Calculations on the (010) surface of ZrWSi (zirconium tungsten silicide) (Ima2) (6.2 Å thick film) with MACE-MPA-0 (machine-learned potential) yield a surface energy of 2.6 J/m².
Calculations on Sn substituting for Bi (site 1 of 2) in Rh3Bi2S2 (C2/m) (25% Sn) with DFT-PBEsol yield a lattice constant a of 11.24 Å, a lattice constant b of 8.244 Å, a mean distance from the doped site to its 6 nearest neighbours of 2.812 Å and a change in volume per atom of -1.314 %.
With PBEsol+D3(BJ), we obtain for the (100) surface of BaAl₄ intermetallic (I4/mmm) (9.0 Å thick film) a computed band gap of 0.0 eV.
With WC, we obtain for Ga replacing Ge in Ta₂W₃Ge₂Si₈ (Fmm2) (x_Ga = 16.7%) a density of states within about 0.4 eV of the Fermi level of 0.255 states/eV per atom.
Calculations on the (100) surface of FeCoPd intermetallic (I4mm) (7.0 Å thick film) with DFT-PBE yield a work function of 4.3 eV.
Calculations on the (11-20) surface of θ-TaN (P-6m2) (13.2 Å film) with DFT (r2SCAN) yield a density of states within about 0.2 eV of the Fermi level of 0.355 states/eV per atom.
With MACE-MPA-0 (machine-learned potential), we obtain for a neutral I interstitial in CsIO3 (R3m) (35-atom cell, from the pure elements) a defect formation energy of 2.4 eV.
With DFT (LDA), we obtain for a (110) film of NiAl (about 14 Å thick, with Mg for the outermost Al) a work function of 3.8 eV.
With DFT-PBEsol, we obtain for ordered In₀.₂₅Ga₀.₇₅S (Pm) a mean distance from In to its 4 nearest neighbours of 2.551 Å and a mean distance from Ga to its 4 nearest neighbours of 2.393 Å.
With PBE+D3, we obtain for alpha-BeBr₂ a computed widest gap near the Fermi level of 5.374 eV and a computed gap between filled and empty levels of 5.374 eV.
Calculations on ordered Cd₀.₅Zn₀.₅Se (P3m1) with DFT (r2SCAN) yield a lattice constant a of 4.155 Å and a lattice constant c of 6.885 Å.
Calculations on the (11-20) surface of WC-type NbN (P-6m2) (4.4 Å film) with rVV10 yield a density of states within about 0.2 eV of the Fermi level of 0.974 states/eV per atom.
With AM05, we obtain for TaNbN (tantalum niobium nitride) (P3m1) (remark: doubtful: it includes the strain energy of another functional's geometry) an energy of formation of -1.0 eV per atom.
Calculations on the (100) surface of TiGeSi (Fdd2) (6.2 Å film) with DFT (r2SCAN) (remark: doubtful: it includes the strain energy of another functional's geometry) yield a surface energy of 1.9 J/m².
With DFT-PBE, we obtain for the (010) surface of WPdSi (tungsten palladium silicide) (Pnma) (7.3 Å thick film) a density of states within about 0.2 eV of the Fermi level of 0.486 states/eV per atom.
Calculations on NiSi₂ (nickel silicide) (Fm-3m) with SevenNet-l3i5 (machine-learned potential) yield a volume of 13 Å³ per atom. Measurements on it find a volume of 13.17 Å³/atom (diffraction).
With DFT-PBEsol, we obtain for the (100) surface of BaSrTiHfO6 (I-4) (5.7 Å film) an electron affinity of 1.3 eV.
With DFT (LDA), we obtain for the (010) surface of ZrTiO4 (Pc) (9.8 Å film) a computed smallest direct gap of 3.678 eV. Measurements on bulk ZrTiO4 (alloy, Pbcn) find a band gap of 3.65 eV (diffuse reflectance at room temperature).
Calculations on the (110) surface of NaS₂ (sodium sulfide) (I-42d) (3.4 Å thick film) with PBE+D3 yield an ionization potential of 5.2 eV.
Calculations on wurtzite AlP with MACE-MPA-0 (machine-learned potential) yield an energy of formation of -0.6 eV per atom. In experiments on AlP (F-43m), the formation enthalpy is -0.863 eV/atom (298 K).
With DFT-PBEsol, we obtain for ordered Cd₀.₅Hg₀.₅S(11-20) surface (R3m) (8.3 Å thick film) an ionization potential of 5.8 eV.
Calculations on PdNi2 (P-3m1) with DFT-PBE yield a lowest optical phonon at the zone centre (negative if imaginary) of 92.34 cm⁻¹.
Calculations on Br substituting for S (next to 2 Mo and 1 W) in NbW2MoS8 (Pmm2) (1 in 32) with r2SCAN+D3(BJ) yield a density of states within about 0.4 eV of the Fermi level of 0.185 states/eV per atom.
With DFT (LDA), we obtain for ordered In₂S₁.₅Te₁.₅ (Cm) a computed band gap of 0.0 eV.